DFT results

Calculations on a C3Hf2Zr2(001) slab (P-1, No. 2) (t_film = 5.6 Å) with r2SCAN meta-GGA yield an average DOS within approximately ±0.2 eV of the Fermi level of 0.721 states/eV per atom.
With SevenNet-0 (machine-learned potential), we obtain for VWAs8 (C2) a volume of 20 Å³ per atom.
Calculations on a cadmium substitutional on bismuth in BiInPt5 (P4/mmm, No. 123) (1 in every 4 substituted) with r2SCAN meta-GGA yield an average DOS within approximately ±0.4 eV of the Fermi level of 0.447 states/eV per atom.
Calculations on a neutral vacant germanium site (site 2 of 3) in Au3Ge4La2Ni (P-4m2, No. 115) (supercell of 30 atoms) with r2SCAN meta-GGA yield a mean radial shift ⟨Δr⟩ of the defect's first neighbours (negative if inward) of -0.017 Å and a maximum host-atom displacement of 0.102 Å.
With HSE06 hybrid DFT, we obtain for the (110) surface of Ba4CaAg (P4/mmm) (5.8 Å film) a theoretical bandgap of 0.0 eV.
Calculations on the (110) surface of Ba8ZnGa2 (C2/m) (5.5 Å film) with HSE06 hybrid DFT yield an average DOS within approximately ±0.2 eV of the Fermi level of 0.779 states/eV per atom.
Calculations on scandium oxide (Sc2O3) (R-3c, No. 167) with AM05 yield a volume of 12 Å³ per atom. In experiments on Sc2O3 (Ia-3), the volume is 11.89 Å³/atom (296 K, diffraction).
Calculations on Ga10La2Ni (I4/mmm, No. 139) with DFT (PBEsol) yield an average DOS within approximately ±0.4 eV of the Fermi level of 0.284 states/eV per atom.